First-principles data

compound & symmetry & system & method & remark & result & expt. \\
\hline
monoclinic AlGa3Mg2O8 & C2/m & neutral V_O center (next to 1 Al, 1 Ga and 2 Mg), 28-atom simulation cell & hybrid DFT (HSE06) & - & computed max. energy gap near E_F 2.888 eV; computed HOMO-LUMO gap 2.888 eV & - \\
orthorhombic Al2B3N5 & Imm2 & - & optB88-vdW & - & computed max. energy gap near E_F 3.301 eV; computed HOMO-LUMO gap 3.301 eV & - \\
monoclinic Ba2P7Br & P2_1/m & - & DD-r2SCANH & - & computed max. energy gap near E_F 2.685 eV; computed HOMO-LUMO gap 2.685 eV & - \\
rhombohedral Tl2SrBaI6 & R3 & neutral Ba_Tl center (site 2 of 2), 30-atom simulation cell & WC & - & computed max. energy gap near E_F 2.984 eV; computed HOMO-LUMO gap 0.378 eV & - \\
In8Te2Se3S3 & Pm & - & evGW0@r2SCAN & - & computed max. energy gap near E_F 1.329 eV; computed HOMO-LUMO gap 1.329 eV & - \\
hexagonal ZnRbP & P6_3/mmc & As_P center, 1 of 18 replaced & TM & - & computed max. energy gap near E_F 0.647 eV; computed HOMO-LUMO gap 0.647 eV & - \\
Ca3N2 & C2/m & Si substituting for N (site 2 of 3), 1 in 12 & DFT (PBEsol) & doubtful & computed max. energy gap near E_F 0.402 eV & undoped Ca3N2 (α, anti-bixbyite, Ia-3): band gap 1.55 eV \\
FeAsO4 & P-1 & Co substituting for Fe, 1 in 10 & RS-DDH & - & computed max. energy gap near E_F 3.706 eV; computed HOMO-LUMO gap 3.706 eV; M_tot per cell 1 μ_B; maximum local spin moment 4.062 μ_B & - \\
SnGeSeTe & Pm & - & HISS & - & computed max. energy gap near E_F 0.317 eV; computed HOMO-LUMO gap 0.317 eV & - \\
monoclinic PbLi2GeS3Se & Cm & - & hybrid DFT (HSE06) & - & computed max. energy gap near E_F 2.776 eV; computed HOMO-LUMO gap 2.776 eV & - \\
perovskite YTiO3 & Pnma & - & DFT (LDA) & - & computed max. energy gap near E_F 2.955 eV; computed HOMO-LUMO gap 0.000 eV & band gap 0.6 eV (single crystal, 4 K, absorption onset) \\
tetragonal Rh2MnS4 & I4_1/amd & Cu_Mn center, 1 of 4 replaced & B1WC & - & computed max. energy gap near E_F 1.040 eV; computed HOMO-LUMO gap 0.000 eV; M_tot per cell 4 μ_B; maximum local spin moment 4.258 μ_B & - \\
rhombohedral HNiOF & R3m & neutral V_O center, 28-atom simulation cell & hybrid DFT (HSE06) & - & computed max. energy gap near E_F 4.162 eV; computed HOMO-LUMO gap 4.162 eV; M_tot per cell 14 μ_B; maximum local spin moment 1.753 μ_B & - \\
hexagonal SnSi2Ge3 & P6_3mc & neutral Si_Ge center (next to 3 Si and 1 Sn), 36-atom simulation cell & SCAN0 & doubtful & computed max. energy gap near E_F 0.767 eV; computed HOMO-LUMO gap 0.767 eV & - \\
β-MoMgO4 & C2/m & Zn_Mo center (site 2 of 2), 1 of 4 replaced & hybrid DFT (HSE06) & - & computed max. energy gap near E_F 2.268 eV; computed HOMO-LUMO gap 2.268 eV; M_tot per cell 4 μ_B; maximum local spin moment 1.519 μ_B & undoped MoMgO4 (C2/m): band gap 4.97 eV (single crystal, optical absorption edge) \\
ZrV2O7 & Pa-3 & - & r2SCAN+D3(BJ)-ATM & - & computed max. energy gap near E_F 2.993 eV; computed HOMO-LUMO gap 2.993 eV & optical gap 2.05 eV (ceramic, 298 K, UV-vis absorption) \\
Pb6SnS3Se4 & P1 & - & hybrid DFT (HSE06) & - & computed max. energy gap near E_F 0.455 eV; computed HOMO-LUMO gap 0.455 eV & - \\
monoclinic HCuOF & P2_1/c & Zn_Cu center, 1 of 8 replaced & hybrid DFT (HSE06) & - & computed max. energy gap near E_F 4.142 eV; computed HOMO-LUMO gap 4.142 eV; M_tot per cell 1 μ_B; maximum local spin moment 0.800 μ_B & - \\
CsRbTl2I4 & P2/m & In substituting for Tl (site 1 of 2), 1 in 8 & DFT (PBEsol) & - & computed max. energy gap near E_F 2.552 eV; computed HOMO-LUMO gap 2.552 eV & - \\
orthorhombic Zn4CdO5 & Imm2 & S_O center (next to 2 Cd and 2 Zn), 1 of 15 replaced & optB88-vdW & - & computed max. energy gap near E_F 0.482 eV; computed HOMO-LUMO gap 0.482 eV & - \\
HZn2PO5 & P-1 & Sb substituting for Zn (site 2 of 2), 12.5% Sb & DFT (LDA) & - & computed max. energy gap near E_F 2.095 eV; computed HOMO-LUMO gap 0.652 eV & - \\
monoclinic AgGeAsO5 & C2/c & neutral V_Ge center, 32-atom simulation cell & hybrid DFT (HSE06) & doubtful & computed max. energy gap near E_F 1.522 eV & - \\
orthorhombic MgSiO3 & Imm2 & neutral V_O center (site 4 of 4), 30-atom simulation cell & hybrid DFT (HSE06) & - & computed max. energy gap near E_F 4.615 eV; computed HOMO-LUMO gap 4.615 eV & undoped MgSiO3 (enstatite, Pbca): band gap 8.8 eV (300 K, normal-incidence specular reflectance) \\
Zn3SSe2 & I-4m2 & As substituting for Se, 1 in 10 & hybrid DFT (HSE06) & - & computed max. energy gap near E_F 1.748 eV; computed HOMO-LUMO gap 0.546 eV; M_tot per cell 1 μ_B; maximum local spin moment 0.296 μ_B & - \\
SrInGeH & P3m1 & neutral In vacancy, 36-atom cell & hybrid DFT (HSE06) & - & computed max. energy gap near E_F 0.722 eV; computed HOMO-LUMO gap 0.000 eV & - \\
NaBTiO4 & I-4 & Cd substituting for Na, 1 in 5 & hybrid DFT (HSE06) & - & computed max. energy gap near E_F 3.636 eV; computed HOMO-LUMO gap 1.169 eV; M_tot per cell 1 μ_B; maximum local spin moment 0.342 μ_B & - \\
LiInS2 & Pna21 & neutral Li-on-In antisite, 32-atom cell & hybrid DFT (HSE06) & - & computed max. energy gap near E_F 2.511 eV; computed HOMO-LUMO gap 0.112 eV; M_tot per cell 2 μ_B; maximum local spin moment 0.431 μ_B & undoped LiInS2 (Pna21): band gap 3.56 eV (298 K) \\
orthorhombic LaMgNO & Pmc2_1 & - & hybrid DFT (HSE06) & - & computed max. energy gap near E_F 2.056 eV; computed HOMO-LUMO gap 2.056 eV & - \\
CsRbTe3 & Cc & neutral Cs-on-Rb antisite, 30-atom cell & HISS & - & computed max. energy gap near E_F 1.312 eV; computed HOMO-LUMO gap 1.312 eV & - \\
triclinic Cs2SbSnH & P-1 & - & DFT (r2SCAN) & - & computed max. energy gap near E_F 0.687 eV; computed HOMO-LUMO gap 0.687 eV & - \\
orthorhombic HfSrO3 & Cmcm & Ir_Sr center (4-fold site), 1 of 8 replaced & DD-RSH-CAM & - & computed max. energy gap near E_F 4.579 eV; computed HOMO-LUMO gap 4.579 eV; M_tot per cell 3 μ_B; maximum local spin moment 2.464 μ_B & undoped HfSrO3 (cubic perovskite, Pm-3m): band gap 6.1 eV \\
HfGe2Si3N8 & R-3m & - & evGW0@r2SCAN & - & computed max. energy gap near E_F 2.401 eV; computed HOMO-LUMO gap 2.401 eV & - \\